Crystal & Space group & System & Method & Remark & Result & observed \\
\hline
Ca1 Ga4 O8 Zn1 & F$\bar{4}$3m, no. 216 & - & GGA-PBEsol & - & polycrystalline shear modulus in the Voigt-Reuss-Hill approximation 52.65 GPa; Hill-averaged Young's modulus 143.0 GPa; ω$_{max}$(Γ) of the simulation cell 734.6 cm⁻¹; ΔE$_{mix}$ vs. Fd$\bar{3}$m ZnGa$_{2}$O$_{4}$ and Fd$\bar{3}$m CaGa$_{2}$O$_{4}$ 14.20 meV per atom; Poisson's ratio (Voigt–Reuss–Hill average) 0.358; longitudinal sound velocity v$_{l}$ (polycrystalline) 6.603 km/s & - \\
Cl6 Cs1 Sn1 Tl1 & P312, no. 149 & - & r2SCAN+SOC & - & calculated E$_{g}$ (direct) 1.817 eV & - \\
Bi2 O2 Se1 & I4/mmm, no. 139 & - & WC & - & atomic volume 18.3 Å3/atom & volume 18.49 Å³/atom (diffraction) \\
L12 Fe$_{3}$Ga & - & +1% biaxial strain in the (001) plane & HSE03 & - & magnetization M 2.10 μB per atom & - \\
Ag1 Au1 Cl6 & R$\bar{3}$, no. 148 & -1.5% biaxial strain in the (0001) plane & N12 & - & lowest optical phonon frequency at Γ (imaginary shown as negative) 72.86 cm⁻¹ & - \\
Cl6 In1 Mg1 Tl1 & P312, no. 149 & - & GGA-PBEsol & - & bulk modulus B$_{0}$ 21 GPa & - \\
BeMg3S2Se2 & R3m & - & r²SCAN & - & static dielectric constant 7.2 & - \\
La5LiS8 & I-4 & - & r²SCAN & - & lowest optical phonon frequency at Γ (imaginary shown as negative) -40.81 cm⁻¹; average ε$_{∞}$ 6.886; static refractive index n(0) averaged over directions 2.624; linear birefringence (e-ray index minus o-ray index) 0.024 & - \\
Li2 O4 Rb2 Th1 & C2/m, no. 12 & - & HSE & - & atomic volume 16.2 Å3/atom & - \\
ordered In$_{0.25}$Ga$_{0.5}$Al$_{0.25}$P & P$\bar{4}$2m, no. 111 & - & r2SCAN+D3(BJ) & - & calculated E$_{gap}$ 1.81 eV & - \\
Ag2 La1 Pt3 & Cmmm, no. 65 & - & MACE-MPA-0 (machine-learned potential) & - & polycrystalline shear modulus in the Voigt-Reuss-Hill approximation 42.09 GPa; Hill-averaged Young's modulus 112.8 GPa; Poisson's ratio (Voigt–Reuss–Hill average) 0.340; longitudinal sound velocity v$_{l}$ (polycrystalline) 3.642 km/s; isotropic aggregate V$_{S}$ 1.792 km/s; Debye temperature from elastic constants 221.3 K & - \\
spinel CdAl$_{2}$O$_{4}$ & Fd$\bar{3}$m, no. 227 & - & AM05 & - & average ε$_{∞}$ 3.696; static refractive index n(0) averaged over directions 1.923; linear birefringence (e-ray index minus o-ray index) 0.000 & - \\
Cu3 Hg1 Ir1 Mg1 & R3m, no. 160 & - & DFT-LDA & - & atomic volume 14.2 Å3/atom & - \\
Bi1 F4 Fr2 H2 Na1 & I4/mmm, no. 139 & - & PET-MAD-S 1.6 (machine-learned potential) & without LO-TO splitting & maximum zone-center phonon frequency (no LO-TO splitting) 1230 cm⁻¹ & - \\
As2 Ba1 Ge1 O8 & C2/m, no. 12 & +1% biaxial strain in the (001) plane & GGA-PBEsol & - & energy difference ΔE with respect to the unstrained lattice 1.524 meV per atom; avg. in-plane stress (+ = tension) 1.729 GPa & - \\
L21 Co$_{2}$MnGa & - & +2% biaxial strain in the (111) plane, other dimensions held & WC & - & DOS near E$_{F}$ (about ±0.2 eV) 0.638 states/eV per atom; average band velocity magnitude at E$_{F}$ 1.855 10⁵ m/s; spin polarization P close to the Fermi level 65.22 %; largest atomic spin magnetic moment 2.692 μB & unstrained Co2MnGa (L21, Fm-3m): ordered moment 3 μB (for Mn) \\
Hf3 W2 & R$\bar{3}$m, no. 166 & on the lattice of Ta3W2 & HSE & - & calculated E$_{gap}$ 0.00 eV & - \\
Ca1 Mg1 Se2 & R$\bar{3}$m, no. 166 & - & RPA@r2SCAN & - & formation energy per atom -1.89 eV/atom & - \\
Hf1 S4 Se2 Sn2 & Cm, no. 8 & -1.2% biaxial strain in the (001) plane & PBEsol0 & - & calculated E$_{g}$ (direct) 2.211 eV & - \\
Ta2NbWMo2 & Cmmm & - & HSE12s & - & atomic volume 16.5 Å3/atom & - \\
Hf1 Ir2 Pt1 & Cmmm, no. 65 & - & SevenNet-0 (machine-learned potential) & - & atomic volume 15.8 Å3/atom & - \\
Hf1 N1 Zr3 & Pm$\bar{3}$m, no. 221 & - & GGA-PBEsol & - & bulk modulus B$_{0}$ 147 GPa & - \\
Nb3TiC2Ge2 & P3m1 & - & HSE & - & DOS near E$_{F}$ (about ±0.2 eV) 0.387 states/eV per atom & - \\
LiNbOsPb & F-43m & - & DFT-LDA & without LO-TO splitting & maximum zone-center phonon frequency (no LO-TO splitting) 381 cm⁻¹ & - \\
Cs3 S3 Sb1 & R3m, no. 160 & - & DFT-LDA & doubtful: it includes the strain energy of another functional's geometry & formation energy per atom -1.03 eV/atom & - \\
cuprite (Cu$_{2}$O) & - & +2.25% uniaxial strain along [111], other dimensions held & HSE & - & calculated E$_{gap}$ 1.98 eV & unstrained Cu2O (Pn-3m): band gap 2.17 eV (300 K, direct) \\
Ba2 H2 S1 & P$\bar{3}$m1, no. 164 & - & rSCAN & - & hole effective mass (harmonic mean over directions) 0.700 m_e & - \\
Co1 Ru1 Sc2 & P4/mmm, no. 123 & - & HSE & doubtful: it includes the strain energy of another functional's geometry & formation energy per atom -0.48 eV/atom & - \\
C2 Ti3 & R3m, no. 160 & - & GGA-PBEsol & - & DOS near E$_{F}$ (about ±0.2 eV) 0.629 states/eV per atom; isotropically averaged Drude plasma energy 2.478 eV; free-carrier plasma energy in the ab plane 2.732 eV; free-carrier plasma energy in the c direction 1.871 eV; mean ρ$_{0}$ × λ over crystal directions 22.13 10⁻¹⁶ Ω m²; ρλ perpendicular to the c-axis 18.93 10⁻¹⁶ Ω m² & - \\
Co1 Nb3 & Fm$\bar{3}$m, no. 225 & - & MACE-MPA-0 (machine-learned potential) & - & atomic volume 16.2 Å3/atom & - \\
Ac1 Cu1 O6 Se1 & P312, no. 149 & - & HSE & - & lowest optical phonon frequency at Γ (imaginary shown as negative) 104.2 cm⁻¹ & - \\
Br2 Cl4 Cs1 In1 Mg1 & C2, no. 5 & - & LDA+U & - & atomic volume 31.2 Å3/atom & - \\